Crystal & Space group & Case & Theory & Remark & Result & expt. \\
\hline
GdOCl(0 0 1) & P4/nmm, tetragonal & - & r2SCAN & - & ionisation energy 7.7 eV & - \\
CaGa2Te4 & I422 & temperature: 300 & r2SCAN & - & highest principal lattice thermal conductivity (LTC) at 300 K from an r2SCAN phonon BTE calculation 1.94 W/(m K); isotope-pure κph at T = 300 K, averaged over directions (BTE, r2SCAN) 1.09 W/(m K); four-phonon (4ph) share of scattering among the phonons responsible for heat transport at 300 K from the Peierls–Boltzmann equation in r2SCAN 15.5 %; MFP below which phonons contribute 50% of κ_lat at 300 K (r²SCAN, BTE) 9.8 nm; lattice thermal conductivity along the a axis at 300 K from the Boltzmann transport equation with r2SCAN 0.63 W/(m K); κL along b at 300 K (r2SCAN, phonon BTE) 0.63 W/(m K) & - \\
Sc2InTe & P63/mmc, hexagonal & - & r2SCAN & - & formation energy per atom -0.8 eV per atom & - \\
Li5Tl2 & R-3m, rhombohedral & - & r2SCAN & - & volume per atom 19 Å3/atom & volume = 18.71 Å³/atom (diffraction) \\
GeSi3O8 & Immm & (010) surface & r2SCAN & - & E_surf 1.2 J/m^2 & - \\
SrLaMgSbO6 & Pc, monoclinic & - & r2SCAN & - & net spin moment 0.0 Bohr magnetons per atom & - \\
Sc4Bi3Te & Cmmm, orthorhombic & - & r²SCAN+rVV10 & - & volume per atom 26 Å3/atom & - \\
Sr2Cu2ZrSe5 & C2/m, monoclinic & gap: HSE06, wavelength: 589, thickness: 500 & r2SCAN & - & calculated Kane energy at the minimum direct band gap 0.05 eV & - \\
SrTi2O5 & Cmcm, orthorhombic & gap: HSE06, wavelength: 589, thickness: 500 & an independent-particle absorption spectrum (r²SCAN, shifted to HSE06's gap) & - & calculated absorption onset relative to the band gap 0.08 eV; n(589 nm) 2.25; birefringence at 589 nm 0.063 & - \\
Na2ZnSi3O8 & P21, monoclinic & - & HSE06 & - & static dielectric constant ε0 7 & - \\
Ba4Cu3Mn2O4S4(1 0 1) & Ibam, orthorhombic & - & r2SCAN & - & E_surf 0.7 J/m^2 & - \\
γ-Y2Si2O7 & P21/c & - & r2SCAN & - & bulk modulus B 143 GPa & bulk modulus = 112 GPa (γ, ceramic) \\
SrTi(BO3)2 & R-3, rhombohedral & - & r2SCAN & - & highest principal lattice thermal conductivity (LTC) at 300 K from an r2SCAN phonon BTE calculation 6.53 W/(m K) & - \\
CsCl-type MgRh & Pm-3m, cubic & - & r2SCAN & - & bulk modulus B 129 GPa & - \\
Sc2SnO & Pnma, orthorhombic & - & r2SCAN & - & net spin moment 0.1 Bohr magnetons per atom & - \\
LiAlSi & F-43m, cubic & - & r2SCAN & - & lattice thermal conductivity along the a axis at 300 K from the Boltzmann transport equation with r2SCAN 21.00 W/(m K); κL along b at 300 K (r2SCAN, phonon BTE) 21.00 W/(m K); lattice thermal conductivity along the c axis at 300 K (BTE, r2SCAN) 21.00 W/(m K); MFP below which phonons contribute 50% of κ_lat at 300 K (r²SCAN, BTE) 37.5 nm; isotope-pure κph at T = 300 K, averaged over directions (BTE, r2SCAN) 21.60 W/(m K); four-phonon (4ph) share of scattering among the phonons responsible for heat transport at 300 K from the Peierls–Boltzmann equation in r2SCAN 5.2 % & - \\
SmAl3Br12 & P3121, trigonal & - & HSE06 & 4f levels left out & calculated bandgap 4.7 eV & - \\
Ni2V4O9 & Cc, monoclinic & - & r²SCAN+U & - & volume per atom 10 Å3/atom & - \\
Ti3Co2Ga3 & P-62m, hexagonal & - & r2SCAN & - & net spin moment 0.0 Bohr magnetons per atom & - \\
Ba2CoO3 & Immm, orthorhombic & - & HSE06, on the structure from r²SCAN+rVV10, of the electrons alone, at long wavelengths & - & optical anisotropy Δn 0.026; refractive index 2.073 & - \\
La6CoHg2(0 2 1) & Amm2, orthorhombic & no spin & r2SCAN & - & E_surf 0.8 J/m^2 & - \\
Ag2InAlSe4 & I-4, tetragonal & temperature: 300 & Boltzmann equation in PET-MAD, on a structure that the potential relaxed and DFT didn't & - & average lattice thermal conductivity at 300 K from the Boltzmann transport equation with a machine-learned potential 0.92 W/(m K); lattice contribution to the thermal conductivity at 300 K, maximum over all directions (Boltzmann transport, machine-learnt potential) 0.96 W/(m K); lowest directional lattice thermal conductivity at 300 K from the Boltzmann transport equation with a machine-learning interatomic potential 0.84 W/(m K); max/min LTC anisotropy at 300 K (MLIP-BTE) 1.15; directionally averaged lattice thermal conductivity κL of the isotopically pure crystal at 300 K from the phonon BTE with an ML potential 0.93 W/(m K); mean frequency-normalised phonon linewidth at 300 K from MLIP-based Boltzmann transport 4.26 % & - \\
Nd4ZnSe3 & I4/mmm, tetragonal & - & r2SCAN & - & volume per atom 27 Å3/atom & - \\
D0a MoNi3 & - & - & r2SCAN & - & formation energy per atom -0.1 eV per atom & - \\
V3GeC2(10-10) & P63/mmc, hexagonal & - & r2SCAN & - & E_surf 1.7 J/m^2 & - \\
NaCaBi & P-62m, hexagonal & - & r2SCAN & - & density ρ 4.97 g/cm^3; decomposition energy ΔEd (compound minus competing phases) -27 meV/atom; cohesion energy 2.66 eV per atom & - \\
wurtzite MgSe & P63mc & - & Slack's formula on r²SCAN+rVV10's elastic constants & - & Slack-model lattice thermal conductivity κL at 300 K 2.2 W/(m K) & - \\
AgIn2PSe2 & I-4m2, tetragonal & - & AMSET without the carriers' screening of phonons (r²SCAN's bands fitted to HSE06's, with spin-orbit coupling) & - & relative contribution of polar optical phonons to electron scattering in the pure crystal at 600 K 95 %; best-to-worst-axis S²σ ratio at 600 K from AMSET, at the electron concentration that maximizes the best-axis S²σ 1.1; peak n-type thermoelectric power factor S²σ at 600 K along the most favorable axis, from AMSET 6.8 μW/(cm K²); electrical conductivity at an electron concentration of 10¹⁹ cm⁻³ and 600 K (AMSET) 416 S/cm; electron mobility at n = 10¹⁹ cm⁻³ and 600 K (AMSET) 260 cm²/Vs & - \\
Ti6AuIn & Pm-3 & - & PBEsol & - & bulk modulus B 134 GPa & - \\
Tl5Sb10As3S22 & P1 & - & r2SCAN & - & optical dielectric constant calculated with r2SCAN 8.86 & - \\
Ca3Fe2Re2O12 & P1, triclinic & - & r²SCAN+U & - & formation energy per atom -2.3 eV per atom & - \\
GeSiO4 & P3121 & temperature: 300 & r2SCAN & - & lattice thermal conductivity along the c axis at 300 K (BTE, r2SCAN) 9.40 W/(m K) & - \\